Calculations on tetragonal zinc indium sulfide (Zn5In2S8) (I-4m2) with r2SCAN0 yield a calculated band gap of 3.6 eV. Measurements on Zn5In2S8 (P3m1) find a band gap of 2.88 eV (powder, diffuse reflectance). Calculations on rhombohedral intermetallic Pt5Au3 (R-3m) (in the unit cell of Pt5Pd3) with DFT-PBEsol yield a mean distance to the nearest neighbour of 2.752 Å and a mean distance from the Au site to its 12 nearest neighbours of 2.755 Å. With DFT-PBEsol, we obtain for hexagonal In5C3P (P63mc) a reflectance at 589 nm of 40.31 %, a refractive index at 589 nm of 4.013, an extinction coefficient at 589 nm of 1.328, a refractive index at 193 nm of 1.460 and an extinction coefficient at 193 nm of 2.349. Calculations on tetragonal intermetallic FeCo3Al2 (P4/mmm) (under uniaxial strain of +0.5% in the [001] direction) with PBEsol+SOC yield a density of states within about 0.2 eV of the Fermi level of 0.413 states/eV per atom, a largest spin moment on one atom of 2.762 μB and a largest orbital moment on one atom, in size of 0.050 μB. With DFT-PBEsol, we obtain for SiSn (P3m1) a volume of 27 Å³/atom. Calculations on monoclinic intermetallic Sc4Pd3Au (Pm) with DFT (r2SCAN) yield a density of 7.625 g/cm³, a mean distance to the nearest neighbour of 2.723 Å, a lattice constant a of 5.237 Å, a lattice constant b of 4.515 Å, a lattice constant c of 6.412 Å and a β of the conventional cell of 90.55 °. Calculations on rhombohedral GaSiP (R3m) with DFT (r2SCAN) yield an electron effective mass of 0.33 m_e. With SevenNet-0 (machine-learned potential), we obtain for rhombohedral intermetallic Mg2In3 (R-3m) a formation energy of -0.1 eV/atom. Calculations on monoclinic C10H10Br6IN2P (C2/m) with HSE06+D3 yield a shortest distance from Br to its first shell of neighbours of 2.340 Å and a longest distance from Br to its first shell of neighbours of 2.345 Å. Calculations on tetragonal tin zirconium oxide (Sn2Zr2O) (P4/mmm) with DFT-PBEsol (remark: doubtful: the cell is unstable against strain in DFT) yield an elastic constant C11 of 143.6 GPa, an elastic constant C12 of 175.3 GPa, an elastic constant C13 of 62.12 GPa, an elastic constant C33 of 121.2 GPa and an elastic constant C44 of -22.59 GPa. With DFT-PBEsol, we obtain for H8Zn3P2O12 (P21/c) a volume of 9 Å³/atom. As measured, H8Zn3P2O12 (Pnma) has a volume of 9.72 Å³/atom (diffraction). Calculations on orthorhombic palladium tin phosphide (PdSn3P4) (Pmm2) with DFT (r2SCAN) yield a density of states within about 0.4 eV of the Fermi level of 0.252 states/eV per atom and an energy relative to the I-42m order of 55.23 meV/atom. With DFT (r2SCAN), we obtain for rhombohedral calcium nickel tin carbide (Ca2Ni6SnC) (R-3m) a density of 6.232 g/cm³, a mean distance to the nearest neighbour of 2.147 Å, a lattice constant a of 5.345 Å, a lattice constant c of 18.19 Å and a mean distance from the Sn site to its 6 nearest neighbours of 2.546 Å. With SCAN, we obtain for monoclinic strontium gold bismuth oxide (Sr2AuBiO6) (C2/m) a calculated band gap of 1.9 eV. With BEEF-vdW, we obtain for TlAgSe (P4/nmm) (remark: without LO-TO splitting) a highest zone-center phonon of 126 cm-1. Calculations on tetragonal intermetallic Hf6TiMnPd4 (I4mm) (under +1.5% shear between [110] and [001]) with DFT (r2SCAN) (remark: not the ground state; doubtful) yield a density of states within about 0.4 eV of the Fermi level of 0.689 states/eV per atom, a spin polarisation near the Fermi level of 6.28 % and a largest spin moment on one atom of 3.670 μB. Calculations on monoclinic intermetallic Rh2Pt2Cu3 (C2/m) (in the unit cell of Co2Pt2Cu3) with HSEsol yield a calculated band gap of 0.0 eV. With SevenNet-0 (machine-learned potential), we obtain for Ti2TaNbCo12 (P4/mmm) (+1.6% uniaxial strain along [100]) an energy relative to the unstrained cell of 0.825 meV/atom and a uniaxial stress, positive in tension of 1.427 GPa. Calculations on monoclinic LiFeBr2I2 (C2) ((001) in-plane biaxial strain of -1.5%) with DFT (r2SCAN) yield a volume of 36 Å³/atom. With SevenNet-l3i5+D3(BJ) (machine-learned potential), we obtain for C6H6INO (P21) (remark: without LO-TO splitting) a highest zone-center phonon of 3181 cm-1. Calculations on tetragonal uranium gold antimonide (UAuSb2) (P4/nmm) (+3% biaxial strain in (001), no Poisson relaxation) with r2SCAN+SOC yield a density of states within about 0.4 eV of the Fermi level of 0.729 states/eV per atom, a largest spin moment on one atom of 2.425 μB and a largest orbital moment on one atom, in size of 1.840 μB. Calculations on rhombohedral intermetallic Fe4CoAl2 (R-3m) (6 GPa) with MACE-MPA-0 (machine-learned potential) yield a volume of 11 Å³/atom. Calculations on trigonal AlGeSb (P-3m1) (in the unit cell of GaGeSb) with vdW-DF2 yield a calculated band gap of 0.0 eV. Calculations on monoclinic intermetallic Cu4PtNi (Pm) with DFT (r2SCAN) yield a formation energy of -0.1 eV/atom.